Sc3GaAl3N7 (No. 160), under uniaxial strain of -1% in the [1-100] direction by r2SCAN => hole mass (harmonic mean over directions) 0.689 m_e, energy relative to the unstrained cell 1.304 meV/atom, uniaxial stress, positive in tension -4.106 GPa
molybdenum diarsenide (No. 36), ε_biax = +2% in the (001) plane by PET-OMat-S (machine-learned potential) => energy relative to the unstrained cell 10.74 meV/atom, mean in-plane stress, positive in tension 4.863 GPa
Sc6RuTe2 (No. 189) by HSE06 => calculated band gap 0.00 eV
krypton (No. 225) by rSCAN (remark: doubtful) => hole mass (harmonic mean over directions) 2.772 m_e
Al2GaSe3 (No. 12), constrained to the Al2GaS3 lattice by revM06 => calculated smallest direct gap 3.986 eV
Mn2Co4AlGe (No. 123), under uniaxial strain of -1.5% in the [001] direction by MVS => density of states within about 0.2 eV of the Fermi level 0.662 states/eV per atom, spin polarisation near the Fermi level -27.08 %, largest spin moment on one atom 3.258 μB
TiZr5N5 (No. 12) by PET-OMAD-S (machine-learned potential) => lowest optical phonon at the zone centre (negative if imaginary) 161.4 cm⁻¹
MgSn2Se3 (No. 12), C2/m atomic arrangement by r2SCAN => energy relative to the Immm order -0.984 meV/atom
TaMoSi3C5 (R3m) by PBEsol => density of states within about 0.2 eV of the Fermi level 0.380 states/eV per atom
Ta8Nb3 (No. 12), ε_biax = -3% in the (001) plane by SOGGA => density of states within about 0.4 eV of the Fermi level 1.328 states/eV per atom
GeSi7 (No. 166), ε_biax = +1.6% in the (0001) plane by HSE06 => calculated band gap 0.00 eV
Ca2SnTe3 (No. 164) by PBEsol => elastic constant C13 31.73 GPa, elastic constant C33 66.21 GPa, elastic constant C44 36.43 GPa, Poisson's ratio (Hill average) 0.254, longitudinal speed of sound in a polycrystal 3.832 km/s, transverse speed of sound in a polycrystal 2.202 km/s
NbZn2Tl (P4/mmm) by MS-B86bl => density of states within about 0.2 eV of the Fermi level 0.238 states/eV per atom, mean Fermi velocity 6.838 10⁵ m/s
BaAg2SiS3Se (P21) by PBEsol => volume 22.9 Å³ per atom
HgSnSeTe (No. 186) by r²SCAN+rVV10 => hole mass (harmonic mean over directions) 0.313 m_e
PbZnSSe (No. 8) by MACE-MPA-0 (machine-learned potential) => shear modulus (Hill average) 10.21 GPa, Young's modulus (Hill average) 26.20 GPa, Poisson's ratio (Hill average) 0.283, longitudinal speed of sound in a polycrystal 2.409 km/s, transverse speed of sound in a polycrystal 1.325 km/s, elastic Debye temperature 145.9 K
CaBi2O6 (P-31m), +1% biaxial strain in the (10-10) plane by LDA => calculated band gap 1.25 eV
SnGeSi6 (C2), I-4 order by GFN1-xTB (tight binding) => volume 23.3 Å³ per atom
RuCo2NiAl4 (No. 123), ε_biax = -1.2% in the (100) plane by HSE03 => density of states within about 0.2 eV of the Fermi level 0.238 states/eV per atom, spin polarisation near the Fermi level 7.47 %, largest spin moment on one atom 1.230 μB
Ga2BPAs2 (No. 44) by HSE06 => mean electron mass 0.31 electron masses
Sc4SiGeS2 (No. 65) by OFR2 => density of states within about 0.2 eV of the Fermi level 0.216 states/eV per atom
Sc5PtAu4 (P4/mmm) by LDA => calculated band gap 0.00 eV
Ni (Fm-3m), +0.5% biaxial strain in the (110) plane by PBEsol => density of states within about 0.2 eV of the Fermi level 1.695 states/eV per atom, mean Fermi velocity 2.784 10⁵ m/s, spin polarisation near the Fermi level -80.10 %, largest spin moment on one atom 0.609 μB, magnetocrystalline anisotropy (positive for an easy axis) 0.009 meV/atom, magnetocrystalline anisotropy per volume (positive for an easy axis) 0.144 MJ/m³ [expt.: unstrained Ni (Fm-3m): ordered moment = 0.62 μB (for Ni, neutron scattering); unstrained Ni (fcc, Fm-3m): magnetic anisotropy constant = -0.005 MJ/m³]
TiTaO4 (No. 14) by r2SCAN => calculated band gap 0.23 eV